Computed values

According to LDA, 4H-Si in P6$_3$/mmc has a volume of 19.5 Å³/atom. Measurements on Si (Fd-3m) find a volume of 20.02 Å³/atom (298 K, diffraction).
At the SevenNet-l3i5 (machine-learned potential) level, AgHgAsS3 in Cc shows a volume of 23.9 Å³/atom. Experimentally, it has a volume of 21.86 Å³/atom (diffraction).
At the PBEsol level, TiV3O8 in Pmmm shows a volume of 9.8 Å³/atom.
At the r2SCAN level, Y$_2$Ga$_3$N$_5$ in Immm shows a volume of 11.8 Å³/atom.
At the PBE+SOC level, HfSiC$_2$ in P6$_3$mc (under biaxial strain of +1.5% in the (10$\bar{1}$0) plane) shows a volume of 13.5 Å³/atom.
At the PBEsol level, ZrWMo$_2$N$_4$ in P$\bar{3}$m1 shows a volume of 10.3 Å³/atom.
At the PET-OMAD-S (machine-learned potential) level, Ga$_4$P$_3$Sb in R3m shows a volume of 22.0 Å³/atom.
At the PBEsol level, ZrMoN$_2$ in P$\bar{3}$m1 (uniaxial [1$\bar{1}$00] strain of +2%) shows a volume of 10.9 Å³/atom.
According to CHGNet 0.3.0 (machine-learned potential), anti-Ruddlesden-Popper Ca$_4$Sb$_2$O (under biaxial strain of +1.6% in the (001) plane) has a volume of 26.1 Å³/atom. As measured, unstrained Ca4Sb2O (I4/mmm) has a volume of 25.53 Å³/atom (diffraction).
At the PBEsol level, Ba$_2$MgTe$_3$ in P$\bar{6}$ shows a volume of 49.9 Å³/atom.
According to PBEsol, InHgO in P4/mmm has a volume of 18.9 Å³/atom.
According to SevenNet-l3i5 (machine-learned potential), HfW2MoN4 in P-6m2 (+1% uniaxial strain along [0001]) has a volume of 10.7 Å³/atom.